Calculated properties

Hf$_2$N$_2$TaV (space group P4mm); r2SCAN meta-GGA; net magnetization 0.00 Bohr magnetons per atom
V3GaC (space group Cmcm, No. 63); PBEsol with the coupling to phonons; Sommerfeld constant γ 10.03 mJ/(mol K²)
KMnNaO$_2$ (space group Cccm); r2SCAN+U; heat of formation -1.68 eV atom⁻¹
Ga$_5$La$_3$O$_{12}$ (space group Ia$\bar{3}$d); r2SCANh; theoretical electronic band gap 4.58 eV
columbite MgNb$_2$O$_6$; r2SCAN meta-GGA; degree of cancellation of the positive thermal expansivity contribution by negative-γ phonon modes at T = 300 K (r2SCAN meta-GGA) 1 %; orientationally averaged coefficient of linear thermal expansion α$_L$ at 300 K from fully quasiharmonic r²SCAN calculations 6.4 ppm/°C; relaxation strength for thermoelastic damping (TED) at 300 K from r2SCAN 5.73 parts per thousand
CrO$_6$Sc$_3$ (space group R$\bar{3}$), transition: Néel; HSE06 fit to orders; θ$_{CW}$ (HSE06, fit to magnetic configurations) 0.0 K
AsBiSc$_2$ (space group P6$_3$/mmc); r2SCAN+rVV10; K$_0$ 79 GPa
ZnSn(BO3)2 (space group R-3); HSE06 hybrid DFT; theoretical electronic band gap 5.17 eV
Sc2TcGe2 (space group P4/mbm); r2SCAN meta-GGA; atomic volume 17.4 Å^3/atom
AlAu$_2$Zn (space group P4mm); r2SCAN meta-GGA; theoretical electronic band gap 0.00 eV
CdIn$_2$Se$_4$ (space group I$\bar{4}$2m); r2SCAN+rVV10; G 16 GPa; Young's modulus (Y) 42 GPa
AgCd$_2$GaTe$_4$ (space group Cm), temperature: 300, grain: 20, mass of: Te, mass: 79.0; Boltzmann equation in r2SCAN+rVV10, with Te's mass set to 79 (remark: without scattering by electrons); r2SCAN Boltzmann-transport lattice thermal conductivity κ$_{lat}$ at 300 K, averaged over x, y and z, with the mass of one element artificially changed 1.38 W/m-K; maximum directional κ$_L$ at 300 K from the r2SCAN phonon Boltzmann transport equation with one element's mass modified 1.58 W/m-K; r2SCAN BTE phonon thermal conductivity κ$_{ph}$ in the direction of poorest heat conduction at 300 K, with one element assigned a different mass 1.24 W/m-K; r2SCAN-BTE phonon thermal conductivity anisotropy factor (highest/lowest direction) at 300 K after changing the atomic mass of one element 1.28; r2SCAN BTE isotope-pure κ$_{ph}$ at T = 300 K, averaged over directions, with one element assigned a different mass 1.38 W/m-K; κ$_{ph}$,a (300 K, r2SCAN BTE, modified mass for one atomic species) 1.31 W/m-K
ordered Mg$_{0.75}$Hg$_{0.25}$Te (space group I$\bar{4}$2m); r2SCAN+rVV10; atomic volume 33.7 Å^3/atom
AlSb; DD-RSH-CAM with spin-orbit coupling; theoretical electronic band gap 1.60 eV [measured: band gap 1.63 eV (300 K)]
ordered Sc$_2$Se$_{0.5}$S$_{2.5}$ (space group C2/m); AMSET without the carriers' screening of phonons (r2SCAN's bands fitted to HSE06's, with spin-orbit coupling); relative contribution of polar optical phonons to electron scattering in the pure crystal at 600 K 89 %; best-to-worst-axis S²σ ratio at 600 K from AMSET, at the electron concentration that maximizes the best-axis S²σ 1000; AMSET-calculated best-axis power factor (PF) at 600 K, maximized over electron concentration 8.1 μW/(cm K²); electron conductivity σ$_n$ at 600 K (10¹⁹ electrons/cm³, AMSET) 25 S/cm; μ$_e$ (n = 10¹⁹ cm⁻³, 600 K, AMSET) 15 cm²/Vs
CoO$_5$SiZn$_2$ (space group C2/m); r2SCAN+U; G 44.9 GPa; Young's modulus (Y) 120 GPa
AsGaSZn (space group R3m); r2SCAN meta-GGA; mass density 4.72 g/cc; formation energy ΔE$_{cp}$ relative to the most competing phases 40 meV/atom; E$_{coh}$ 3.21 eV atom⁻¹
CMnN$_2$ (space group R$\bar{3}$m); r2SCAN meta-GGA (remark: without LO-TO splitting); highest Γ-point phonon frequency 2057 cm-1
AsGe$_3$P$_2$ (20$\bar{1}$) surface (space group C2/m); r2SCAN+D4; surface energy 0.14 J/m^2
Cu6FeSnS8 (space group F-43m); r2SCAN meta-GGA; K$_0$ 83 GPa
Ni$_3$Sr$_2$ (space group Cmce); r2SCAN meta-GGA; K$_0$ 60 GPa
Zr2Pd2Au (space group I4/mmm); r2SCAN meta-GGA; K$_0$ 155 GPa
GaAl2N3 (space group Cm); r2SCAN meta-GGA; r2SCAN-BTE phonon thermal conductivity at 300 K, maximised over all directions 155.99 W/m-K
hemimorphite (Zn$_4$Si$_2$O$_7$(OH)$_2$·H$_2$O); r2SCAN meta-GGA; heat of formation -1.88 eV atom⁻¹ [measured: formation enthalpy -3865 kJ/mol for Zn4Si2H4O10, or -2.003 eV/atom (298.15 K, melt solution calorimetry)]
LiO$_{10}$V$_4$ (space group P1); r2SCAN+U (remark: without scattering by spins); κ$_L$ along a at 300 K (BTE, r2SCAN+U) 1.72 W/m-K; lattice thermal conductivity along the b axis at 300 K (BTE, r2SCAN+U) 2.27 W/m-K; r²SCAN+U Boltzmann transport lattice thermal conductivity κ$_{lat}$ along [001] at 300 K 1.25 W/m-K; r2SCAN+U Boltzmann-transport lattice thermal conductivity κ$_l$ along the highest-κ direction at 300 K 2.28 W/m-K; directionally averaged isotopically pure lattice thermal conductivity κ$_{lat}$ at 300 K from the Boltzmann transport equation with r²SCAN+U 1.58 W/m-K
NbSbSc (space group I4/mmm); r2SCAN meta-GGA; atomic volume 21.2 Å^3/atom
O$_9$Ta$_3$Y (space group P2$_1$/m); HSE06 hybrid DFT; heat of formation -3.15 eV atom⁻¹
TaTc (space group Pm-3m); linear response in r2SCAN; electron-phonon coupling constant λ (r2SCAN) 0.12
PtTiZn$_2$ (space group F$\bar{4}$3m); r2SCAN meta-GGA; mass density 10.67 g/cc; formation energy ΔE$_{cp}$ relative to the most competing phases 10 meV/atom; E$_{coh}$ 3.93 eV atom⁻¹; density of states at the Fermi energy 0.38 per eV per atom
As$_2$Ge$_2$Te$_5$ (space group P$\bar{3}$m1); HSE06 hybrid DFT; theoretical smallest direct gap 0.60 eV
Ca$_2$O$_3$V (space group P$\bar{3}$m1), temperature: 300, grain: 20, mass of: Ca, mass: 24.3; Boltzmann equation in r2SCAN+U, with Ca's mass set to 24.3 (remark: without scattering by spins); r2SCAN+U Boltzmann-transport lattice thermal conductivity κ$_{lat}$ at 300 K, averaged over x, y and z, with the mass of one element artificially changed 28.18 W/m-K; largest principal value of the r2SCAN+U BTE lattice thermal conductivity tensor at 300 K after mass substitution on one element 32.12 W/m-K; lowest directional κ$_L$ at 300 K (r2SCAN+U, phonon BTE, one element's mass altered) 20.29 W/m-K; max/min anisotropy of κ$_{lat}$ at 300 K from the r2SCAN+U phonon BTE with mass substitution on one element 1.58; r2SCAN+U BTE mean phonon thermal conductivity κ$_{ph}$ at 300 K with no isotope disorder and the mass of one element substituted 29.38 W/m-K; a-axis lattice thermal conductivity at 300 K (BTE, r2SCAN+U, atomic mass of one element modified) 32.12 W/m-K
SbSc$_5$Te$_4$ (100) surface (space group I4/m); r2SCAN meta-GGA (remark: perhaps lowered by a distortion); surface energy 0.53 J/m^2